Computed values

potassium lutetium tungstate in C2/c, No. 15 / r2SCAN / volume 12.8 Å³ per atom [experiment: volume 12.85 Å³/atom (293 K, diffraction)]
Gd₄TiO₄Se₄ in C2/m, No. 12 / r2SCAN / computed least direct gap 0.79 eV [experiment: band gap 0.38 eV (polycrystal, transport gap)]
Cu₂InAlSe₄ in I-42m, No. 121, n-type carriers / r2SCAN+SOC (remark: The undoped crystal's own electrons and holes change the coefficient by 10 μV/K or more up to 10¹⁸ per cm³ at 600 K and up to 10¹⁹ at 900 K, and the second set's often at heavier doping and lower temperature too. Those values hang on the gap, and on giving electrons and holes the same relaxation time. r2SCAN usually makes a gap too narrow. HSE06 gives these bands a gap of 1.14 eV) / Seebeck coefficient at 900 K (doping 1e+18 per cm³) -179 μV/K / Seebeck coefficient at 900 K (doping 1e+19 per cm³) -181 μV/K / Seebeck coefficient at 900 K (doping 1e+20 per cm³) -104 μV/K
CaGaF₅ in C2/c, No. 15, at T = 300 K / r2SCAN / lattice thermal conductivity 2.6 W/(m K) / isotopically pure lattice thermal conductivity 2.6 W/(m K) / lattice thermal conductivity in 100 nm grains 2.4 W/(m K) / lattice thermal diffusivity 1.0 mm²/s / isochoric heat capacity 2.49 MJ/(m³ K) / heat capacity weighted anharmonic linewidth percent of frequency 6.1
Ba3Si6O9N4 in P3, electrons / r2SCAN+SOC / Seebeck coefficient at 600 K (doping 1e+18 per cm³) -480 μV/K / Seebeck coefficient at 600 K (doping 1e+19 per cm³) -285 μV/K / Seebeck coefficient at 600 K (doping 1e+20 per cm³) -114 μV/K / Seebeck coefficient at 600 K (doping 1e+21 per cm³) -29 μV/K
hexagonal FeInO₃, at T = 600 K / r2SCAN+U / frequency below which heat is carried (50%) 84 cm-1 / frequency below which heat is carried (90%) 239 cm-1
Hg2SnSiP4 in I-4, electrons / r2SCAN+SOC (remark: The undoped crystal's own electrons and holes change the coefficient by 10 μV/K or more up to 10¹⁸ per cm³ at 900 K, and the second set's often at heavier doping and lower temperature too. Those values hang on the gap, and on giving electrons and holes the same relaxation time. r2SCAN usually makes a gap too narrow. HSE06 gives these bands a gap of 1.17 eV) / Seebeck coefficient at 300 K (doping 1e+18 per cm³) -173 μV/K / Seebeck coefficient at 300 K (doping 1e+19 per cm³) -56 μV/K / Seebeck coefficient at 300 K (doping 1e+20 per cm³) -51 μV/K
rock-salt LaAs in Fm-3m / r2SCAN+rVV10 / vibrational free energy (50 K) 22 meV/atom / vibrational free energy (100 K) 17 meV/atom / vibrational free energy (200 K) -6 meV/atom / vibrational free energy (298 K) -42 meV/atom / vibrational free energy (600 K) -194 meV/atom / vibrational free energy (1000 K) -457 meV/atom
Na₂BeB₂O₅ in C2/c, No. 15, at T = 600 K / r2SCAN / lattice thermal conductivity within one 100 nm grain (a) 2.0 W/(m K) / lattice thermal conductivity within one 100 nm grain (b) 1.9 W/(m K) / lattice thermal conductivity within one 100 nm grain (c) 1.3 W/(m K)
ZnNiGaO4 in C2/c, at 600 K / r2SCAN+U / frequency below which heat is carried in 100 nm grains (50%) 92 cm-1 / frequency below which heat is carried in 100 nm grains (90%) 234 cm-1
strontium germanate in P2₁2₁2₁, No. 19 / r2SCAN / strongest infrared line 284 cm-1 / strongest infrared line's intensity 304 km/mol / total infrared intensity 2587 km/mol / highest polar longitudinal frequency 854 cm-1
Sr₂SnSbAs in P2₁/m, No. 11 / r2SCAN+rVV10 / rms displacement at 298 K (Sr, a) 0.127 Å / rms displacement at 298 K (Sr, b) 0.120 Å / rms displacement at 298 K (Sr, c) 0.128 Å / rms displacement at 298 K (Sn, a) 0.131 Å / rms displacement at 298 K (Sn, b) 0.123 Å / rms displacement at 298 K (Sn, c) 0.119 Å
C15 LuIr₂ / r2SCAN / resistivity at 300 K 75.0 μΩ cm
LaAu₃In₄ in P4/mmm, No. 123 / PBEsol+SOC / electron phonon coupling lambda 0.49 / three lowest branches share of lambda 31 % / superconducting temperature 0.47 K / superconducting temperature anisotropic 0.48 K / superconducting temperature by McMillan's formula 0.55 K / superconducting temperature by Allen and Dynes formula 0.56 K
MgAlCrS₄ in Imma, No. 74 / r2SCAN / rms displacement at 298 K (Mg, a) 0.091 Å / rms displacement at 298 K (Mg, b) 0.091 Å / rms displacement at 298 K (Mg, c) 0.090 Å / rms displacement at 298 K (Al, a) 0.083 Å / rms displacement at 298 K (Al, b) 0.092 Å / rms displacement at 298 K (Al, c) 0.087 Å
lacroixite (NaAl(PO₄)F), at T = 300 K / r2SCAN / median free path (heat carriers) 8.9 nm / median speed (heat carriers) 3.7 km/s / median lifetime (heat carriers) 2.6 ps
BaGaH5 in P21 / r2SCAN (remark: without LO-TO splitting) / top optical phonon 1978 cm⁻¹
La₃AlVS₇ in P6₃, No. 173 / r2SCAN / computed band gap 1.56 eV
AgZn₂AlO₄ in I-42m, No. 121 / r2SCAN / largest Pockels coefficient 6.47 pm/V / largest n3r 55.5 pm/V / largest n3r over the permittivity along the field 6.07 pm/V
MoO3 in Pna21 / r2SCAN / energy of formation -2.07 eV per atom [experiment: MoO3 (orthorhombic MoO3 type, Pnma): formation enthalpy -1.955 eV/atom (298 K)]
BaY₂Te₄ in Pnma, No. 62, at T = 300 K / r2SCAN+rVV10 / lattice thermal conductivity (a) 1.2 W/(m K) / lattice thermal conductivity (b) 2.8 W/(m K) / lattice thermal conductivity (c) 1.4 W/(m K)
lutetium carbodiimide in R32, No. 155 / r2SCAN (remark: signs depend on the cell's orientation) / ions' part of the Pockels coefficient (r11) -2.07 pm/V / ions' part of the Pockels coefficient (r41) 0.11 pm/V
Rb2Zr(IO3)6 in R-3 / r2SCAN (remark: without LO-TO splitting) / top optical phonon 861 cm⁻¹
Mg2In2Te5 in P-3m1 / r2SCAN+rVV10 / mean on site force constant (Mg) 53 N/m / mean on site force constant (In) 117 N/m / mean on site force constant (Te) 86 N/m
Mg₁₄CoFeO₁₆ in P4/mmm, No. 123 / r2SCAN+U / rms displacement at 298 K (Mg, c) 0.064 Å / rms displacement at 298 K (Mg, perpendicular to c) 0.064 Å / rms displacement at 298 K (Co, c) 0.058 Å / rms displacement at 298 K (Co, perpendicular to c) 0.061 Å / rms displacement at 298 K (Fe, c) 0.064 Å / rms displacement at 298 K (Fe, perpendicular to c) 0.060 Å
pyrochlore ytterbium pyrogermanate, at T = 600 K / r2SCAN / frequency below which heat is carried in 100 nm grains (50%) 76 cm-1 / frequency below which heat is carried in 100 nm grains (90%) 315 cm-1
HoRh₃C in Pm-3m, No. 221, hole transport / r2SCAN+SOC (remark: The undoped crystal's own electrons and holes change the coefficient by 10 μV/K or more up to 10²⁰ per cm³ at 300 K, up to 10²¹ at 600 K and up to 10²¹ at 900 K, and the second set's often at heavier doping and lower temperature too. Those values, of which some even have their sign reversed, hang on the overlap, and on giving electrons and holes the same relaxation time. r2SCAN can close a real gap. In the DFT code and without spin-orbit coupling, HSE06 gives these bands no gap) / highest power factor over relaxation time (300 K) 4.5 ×10¹⁰ W/(m K² s) / highest power factor over relaxation time (600 K) 8.2 ×10¹⁰ W/(m K² s) / highest power factor over relaxation time (900 K) 11 ×10¹⁰ W/(m K² s)
La₅Mo₂O₁₂ in P1, No. 1, at T = 600 K / r2SCAN+U / frequency below which heat is carried (50%) 51 cm-1 / frequency below which heat is carried (90%) 139 cm-1
BaSrPtO₃ in C2/m, No. 12 / HSE06 / electronic permittivity 4.87 / refractive index 2.21 / birefringence 0.214 / reflectance below the gap 0.141 / electronic polarisability 13.3 Å³ per formula unit
silver orthoborate in R-3c, No. 167 / r2SCAN / rms displacement at 298 K (Ag, c) 0.167 Å / rms displacement at 298 K (Ag, perpendicular to c) 0.135 Å / rms displacement at 298 K (B, c) 0.136 Å / rms displacement at 298 K (B, perpendicular to c) 0.125 Å / rms displacement at 298 K (O, c) 0.190 Å / rms displacement at 298 K (O, perpendicular to c) 0.140 Å
La₂GaAlO₆ in C2/m, No. 12, at T = 300 K / r2SCAN / lattice thermal conductivity 5.1 W/(m K) / isotopically pure lattice thermal conductivity 5.1 W/(m K) / lattice thermal conductivity in 100 nm grains 4.1 W/(m K) / lattice thermal diffusivity 1.8 mm²/s / isochoric heat capacity 2.85 MJ/(m³ K) / heat capacity weighted anharmonic linewidth percent of frequency 3.1
BaCu3InS4 in Ama2, holes / r2SCAN+SOC (remark: The undoped crystal's own electrons and holes change the coefficient by 10 μV/K or more up to 10¹⁸ per cm³ at 900 K, and the second set's often at heavier doping and lower temperature too. Those values hang on the gap, and on giving electrons and holes the same relaxation time. r2SCAN usually makes a gap too narrow. HSE06 gives these bands a gap of 2.03 eV) / highest power factor over relaxation time (300 K) 13 ×10¹⁰ W/(m K² s) / highest power factor over relaxation time (600 K) 24 ×10¹⁰ W/(m K² s) / highest power factor over relaxation time (900 K) 27 ×10¹⁰ W/(m K² s)